DFT results

Na2ZnP2O7 in No. 136 by r2SCAN → volume 13 Å³/atom; vs lab value: volume = 12.65 Å³/atom (diffraction)